In experiments on unstrained CsOsF6 (R-3), c = 8.12 Å (powder XRD). hybrid DFT (HSE06) gives CsOsF6 (space group R-3) (+1.5% uniaxial strain along [1-100]) a lattice constant c of 8.253 Å, a density of 4.565 g/cm³ and a mean distance to the nearest neighbour of 2.044 Å. DFT (r2SCAN) predicts that HfZrAg2 (space group P4mm) has a volume of 19.7 Å³ per atom. vdW-DF3-opt2 gives SrMg2Au (space group Cmcm) a density of states within about 0.2 eV of the Fermi level of 0.595 states/eV per atom. DFT (PBEsol) gives the Nb-V-Mn compound NbVMn2 (space group Fm-3m) (at the lattice parameters of NbVMo2) (remark: doubtful) a net magnetic moment of 0.15 μB per atom.